Computed values

We ran SOGGA on the (11-20) facet of hexagonal SnInSb [#186] (4.2 Å film) and found that its calculated electronic band gap is 0.00 eV.
When GdScGe [I4/mmm] is calculated with rMS-RPBEl, the magnetic moment is 2.66 μ_B/atom. As measured, GdScGe (I4/mmm) has a net moment of 2.37 μB/atom (from the magnetisation at 70 kOe).
We ran GGA-PBEsol on Ca on the Sr site ($\mathrm{Ca_{Sr}}$) (site 1 of 2) in rhombohedral GaCuSr$_{2}$ [#160] (1 in 14) and found that its substitution energy is -0.03 eV.
When the (010) surface of TiMo2NbC4 [C2/m] (6.1 Å film) is calculated with r2SCAN+SOC, the D(E) averaged from about 0.2 eV below to about 0.2 eV above E$_{F}$ is 0.553 states/eV per atom.